At the DFT-r2SCAN level, tetragonal Ag3 Au2 Ir1 in P4/mmm shows a ρλ figure of merit for c-axis transport of 24.18 10⁻¹⁶ Ω m².
According to DFT-HSE06, tetragonal ordered Zr0.75Hf0.25O2 in I-42m has a calculated electronic band gap of 5.83 eV.
At the DFT-PBEsol level, cubic Al2 Ni1 Pt1 in Fm-3m shows an intrinsic resistivity at 300 K of 10.2 uOhm cm.
At the DFT-HSE06 level, SiC in Imm2 shows an atomic volume of 11.7 Å³/atom. Experimentally, SiC (24-layer polytype, R3m) has a volume of 10.37 Å³/atom (diffraction).
According to PET-MAD-S 1.6 (machine-learned potential), CsRb2Cl3 in P-3m1 has a polycrystalline shear modulus in the Voigt-Reuss-Hill approximation of 8.23 GPa, a VRH Young's modulus of 20.99 GPa, an elastic modulus C11 of 26.03 GPa, an elastic modulus C12 of 8.13 GPa, an elastic modulus C13 of 12.40 GPa and an elastic modulus C33 of 22.32 GPa.
At the MACE-MPA-0 (machine-learned potential) level, BaSrZr2O6 in Imm2 shows an atomic volume of 14.9 Å³/atom.
According to DFT-r2SCAN, cubic O1 Ti4 in Pm-3m (fixed Zr4O cell) has an average nearest-neighbor distance of 2.465 Å and an avg. 1NN shell distance (Ti site) of 2.904 Å.
At the PBEsol on HSE06 bands + spin-orbit coupling level, tetragonal B2 Ga1 N2 P1 in I-4m2 ((110) plane strained biaxially by -1%) shows an isotropic average of the electron mobility at T = 300 K of 260.8 cm2/V·s, an average electron mobility μe parallel to the strain plane at 300 K of 204.6 cm2/V·s, an electron mobility perpendicular to the strained plane at 300 K of 373.2 cm2/V·s, a 300 K hole mobility μp, avg. over crystal directions of 241.0 cm2/V·s, a mean in-plane hole mobility at 300 K (plane of strain) of 210.5 cm2/V·s and a p-type carrier mobility at 300 K, perpendicular to the plane of applied strain of 302.1 cm2/V·s.